rev-vdW-DF2 run on monoclinic FeC₂N₂S₂ [C2/m] finished: V/N = 16 Å3/atom; vs experiment: volume 16.92 Å³/atom (10 K, diffraction)
hybrid DFT (HSE06) run on orthorhombic ScInGaN₃ [Imm2], neutral native nitrogen interstitial, 30-atom simulation cell, -2.4% equibiaxial strain parallel to (001), a {001} plane of the underlying tetragonal lattice (remark: doubtful) finished: computed largest Eg near the Fermi energy = 1.645 eV
DFT-PBE run on Cu3Al2 [C2/m], (001) surface, 4.3 Å film finished: mean nearest-neighbour distance = 2.493 angstrom, film thickness t from the outermost nuclear positions = 2.887 angstrom, shortest nearest-neighbor distance = 2.489 angstrom
MACE-MPA-0 (machine-learned potential) run on hexagonal Ni₆AsP₂ [P6̄] finished: transverse elastic wave velocity in the polycrystal = 2.318 km s⁻¹, elastic-constant Debye temperature TD = 345.0 K
MACE-MPA-0 (machine-learned potential) run on monoclinic Ag₄Pb₂SiGeS₈ [C2] (remark: doubtful: the cell and its end members may not have kept one structure) finished: mixing enthalpy with respect to Aem2 Ag₂PbGeS₄ and Aem2 Ag₂PbSiS₄ = -3.505 meV/atom
HSE06@PBE run on Na6ZnSe2S2 [Cmc21] finished: computed energy gap = 2.8 eV
SevenNet-0 (machine-learned potential) run on tetragonal LaCeB₄C₄ [P4/m] finished: polycrystalline shear modulus in the Voigt-Reuss-Hill approximation = 73.23 GPa, VRH Young's modulus = 188.1 GPa, highest phonon frequency at q = 0 for the cell used in the calculation = 1291 cm⁻¹, mixing enthalpy with respect to P4/mbm CeB₂C₂ and P4/mbm LaB₂C₂ = 4.028 meV/atom, polycrystalline Poisson's ratio ν (Hill average) = 0.284, longitudinal wave velocity of the polycrystalline aggregate = 6.662 km s⁻¹
DFT (r2SCAN) run on Cd4S2SeTe [Cm], (010) surface, 4.3 Å film finished: CBM depth below vacuum = 3.5 eV